First-principles data

Calculations on ScCu2Ag2Sn (space group Imm2) (1 + 1 superlattice) with rMS-RPBEl (remark: doubtful: it includes the strain energy of another functional's geometry) yield an enthalpy of formation of -0.17 eV/atom.
Calculations on tetragonal ZnAuPtPd (space group P4/mmm, no. 123) (1:1 superlattice) with PET-MAD-S 1.6 (machine-learned potential) yield a G_H of 58.80 GPa, a polycrystalline Young's modulus (Hill) of 156.8 GPa, an elastic stiffness coefficient c11 of 216.6 GPa, an elastic stiffness coefficient c12 of 107.4 GPa, an elastic stiffness coefficient c13 of 140.5 GPa and an elastic stiffness coefficient c33 of 206.8 GPa.
Experimentally, Pd2Si (P-62m) has a formation enthalpy of -240.2 kJ/mol. Calculations on Pd2Si (space group Fm-3m) with SCAN (remark: doubtful: it includes the strain energy of another functional's geometry) yield an enthalpy of formation of -0.70 eV/atom.
Calculations on orthorhombic IrCoW2 (space group Pmma, no. 51) (2:2 superlattice) with r2SCAN yield a density of 18.35 g/cm^3, an avg. NN distance r_NN of 2.630 angstrom, a cell length a of 4.394 angstrom, a lattice parameter b of 10.79 angstrom, a lattice parameter c of 4.726 angstrom and a mean Ir–neighbor distance (12 nearest neighbors) of 2.733 angstrom.
With PET-OMat-S+D3(BJ) (machine-learned potential), we obtain for TiBrClI2 (space group Cmmm) (2 + 2 superlattice) a volume per atom of 30.5 Å³ per atom.
In the lab, GaP (F-43m) shows a volume of 20.24 Å³/atom (diffraction). Calculations on tetragonal gallium(III) phosphide (space group P42/mnm, no. 136) with r2SCAN yield a volume per atom of 21.4 Å³ per atom.
With HSE06+D3, we obtain for rhombohedral Pt2TiSe3S3 (space group R-3, no. 148) (2:2 superlattice) a volume per atom of 20.9 Å³ per atom.
Calculations on tetragonal Ni2CoMn (space group P4/mmm, no. 123) with SCAN+rVV10 (remark: doubtful: it relaxed to a cell whose proportions differ from the given one's by over 8%) yield a density of states within about 0.4 eV of the Fermi energy of 0.561 states/eV per atom, a spin polarization near E_F of -35.17 % and a largest atomic spin magnetic moment of 3.611 μB.
With r2SCAN, we obtain for tetragonal TiRb2Cl5 (space group P4/mmm, no. 123) an enthalpy of formation of -2.11 eV/atom.
With HSE06, we obtain for trigonal Pb2H2O2ClBr (space group P3m1, no. 156) a calculated E_g of 4.04 eV.
Calculations on cubic Laves phase Co2Ti with RPA@r²SCAN yield an enthalpy of formation of -0.21 eV/atom.
Calculations on tetragonal AuAgPt6 (space group P4/mmm, no. 123) (1:1 superlattice) with vdW-DF-cx yield an enthalpy of formation of 0.05 eV/atom.
Calculations on tetragonal InCuBr4 (space group I-4, no. 82) with r2SCAN yield an average electron effective mass of 0.42 m₀.
With PBEsol+DMFT, we obtain for Fe6ScAlN (space group P4/mmm) (2 + 2 superlattice) a largest paramagnetic-state d-shell local moment at long times of 1.859 μB, a max. d-shell μ_inst of 2.355 μB and a quasiparticle mass renormalisation of 3.248.
With LDA, we obtain for KCuC2 (space group P4/mmm) an average electron effective mass of 0.57 m₀.
Calculations on tetragonal BiMg2Ba2SbH2 (space group P4mm, no. 99) (1:1 superlattice) with SOGGA yield an average electron effective mass of 0.30 m₀.
With PBEsol, we obtain for LaYZn2As2O2 (space group P21/m) (2 + 2 superlattice) a volume per atom of 17.6 Å³ per atom.
Calculations on rhombohedral CsHoSe2 (space group R-3m, no. 166) with PBEsol+SOC yield a total magnetic moment per atom of 0.96 μ_B/atom.
Calculations on trigonal VHfSe2S2 (space group P-3m1, no. 164) (2:2 superlattice) with HSE06+D3(BJ) yield a total magnetic moment per atom of 0.17 μ_B/atom.
In the lab, In0.5Ga0.5As (alloy) shows a band gap of 0.8 eV (polycrystal, 100 K, direct, n = 5e16 to 2.5e18 cm-3, photoconductivity). Calculations on trigonal ordered In0.5Ga0.5As (space group P3m1, no. 156) (1:1 superlattice) with HSE06 yield a calculated E_g of 0.39 eV.
As measured, SrPt2Sb2 (phase not stated) has a band gap of 0 eV (a metal, no gap). With r²SCAN+rVV10, we obtain for SrPt2Sb2 (space group P4/nmm) a calculated E_g of 0.00 eV.
Calculations on tetragonal Bi2AgPdBa (space group P4/nmm, no. 129) with PET-MAD-S 1.6 (machine-learned potential) yield a volume per atom of 27.6 Å³ per atom.
Calculations on delafossite silver aluminum oxide (space group R-3m, no. 166) with PBEsol (remark: doubtful: two programs disagree under PBEsol) yield a reciprocal of the direction-averaged inverse hole effective mass of 1.103 m₀.
With HSE06, we obtain for Sb3TeS (space group P2/m) (1 + 1 superlattice) a calculated E_g of 0.00 eV.